Computed values

Formula & Symmetry & Case & Method & Remark & Result & experimental value \\
\hline
ordered RuGe0.25Si0.75 & R3 & - & PBE0@PBE & - & calculated maximum bandgap in the neighbourhood of the Fermi energy 1.298 eV; calculated energy gap between occupied and unoccupied states 1.298 eV & - \\
ordered Mg0.5Zn0.5O & R-3m & -1.5% biaxial strain in the (0001) plane ({111} of the parent cubic lattice) & HSE06 hybrid DFT & - & calculated maximum bandgap in the neighbourhood of the Fermi energy 4.575 eV; calculated energy gap between occupied and unoccupied states 4.575 eV & Mg0.5Zn0.5O (alloy): band gap 4.5 eV (film) \\
SnGe2Si3N8 & Pm & - & PBE0@PBE & - & calculated maximum bandgap in the neighbourhood of the Fermi energy 4.728 eV; calculated energy gap between occupied and unoccupied states 4.728 eV & - \\
In3GaSe3S & P3m1 & Zn substituting for Ga, 1 in 4 & PBE+D3(BJ) & - & calculated maximum bandgap in the neighbourhood of the Fermi energy 0.350 eV; calculated energy gap between occupied and unoccupied states 0.000 eV & - \\
Ge2CO2 & I-4m2 & neutral vacancy on the oxygen sublattice (V_O), 25-atom supercell & HSE06@PBE & - & calculated maximum bandgap in the neighbourhood of the Fermi energy 1.982 eV; calculated energy gap between occupied and unoccupied states 1.982 eV & - \\
ordered Hf0.5Ti0.5O2 & Cm & - & HSEsol & - & calculated maximum bandgap in the neighbourhood of the Fermi energy 4.610 eV; calculated energy gap between occupied and unoccupied states 4.610 eV & Hf0.5Ti0.5O2 (orthorhombic, Pbcn): optical gap 3.42 eV (film, annealed, indirect allowed transition, XPS Hf:Ti 0.38:0.62, optical absorption) \\
AgNO3 & R3c & substitutional cadmium on the silver site (Cd_Ag), 25% Cd-doped & DFT-LDA & - & calculated maximum bandgap in the neighbourhood of the Fermi energy 0.594 eV; calculated energy gap between occupied and unoccupied states 0.000 eV & - \\
ordered Ga0.5In0.5N & P3m1 & neutral nitrogen interstitial (N_i), 36-atom supercell & r2SCAN meta-GGA & doubtful & calculated maximum bandgap in the neighbourhood of the Fermi energy 0.315 eV & Ga0.5In0.5N (alloy, wurtzite, P63mc): band gap 1.75 eV (film, 295 K, optical absorption) \\
Cd2HgS3 & P3m1 & neutral Hg-on-S antisite (site 1 of 6), 36-atom cell & PBE+D4 & - & calculated maximum bandgap in the neighbourhood of the Fermi energy 0.355 eV; calculated energy gap between occupied and unoccupied states 0.158 eV & - \\
MgCd2HgTe4 & Cm & - & DFT (PBE) & - & calculated maximum bandgap in the neighbourhood of the Fermi energy 0.669 eV; calculated energy gap between occupied and unoccupied states 0.669 eV & - \\
CrO3 & Ama2 & - & vdW-DF2 & - & calculated maximum bandgap in the neighbourhood of the Fermi energy 1.983 eV; calculated energy gap between occupied and unoccupied states 1.983 eV & optical gap 2.0 eV (crystalline) \\
ZnCo2S4 & I4_1/amd & substitutional lithium on the zinc site (Li_Zn), 1-in-4 replacement & DFT (PBEsol) & doubtful: the moment doesn't fit the electron count, so bands are partly filled on this k-mesh & calculated maximum bandgap in the neighbourhood of the Fermi energy 0.436 eV; calculated energy gap between occupied and unoccupied states 0.000 eV & - \\
HgZnSeTe & R3m & - & HSE06 hybrid DFT & - & calculated maximum bandgap in the neighbourhood of the Fermi energy 0.701 eV; calculated energy gap between occupied and unoccupied states 0.701 eV & - \\
Sn4Se5S3 & Cm & neutral Se vacancy (site 1 of 3), 24-atom cell & HSE06@PBE & - & calculated maximum bandgap in the neighbourhood of the Fermi energy 0.745 eV; calculated energy gap between occupied and unoccupied states 0.745 eV & - \\
ordered Mg0.5Cd0.5Se & P3m1 & - & PBE0 & - & calculated maximum bandgap in the neighbourhood of the Fermi energy 2.932 eV; calculated energy gap between occupied and unoccupied states 2.932 eV & - \\
monoclinic NaOH & - & - & HSE06 hybrid DFT & - & calculated maximum bandgap in the neighbourhood of the Fermi energy 4.832 eV; calculated energy gap between occupied and unoccupied states 4.832 eV & - \\